Benchmark for Th3Ga2 (P4/mbm)

Volume
- calculated, PBE: 27.08 Å³/atom
- calculated, r²SCAN: 27.22 Å³/atom
- expt.: 27.03 Å³/atom (diffraction)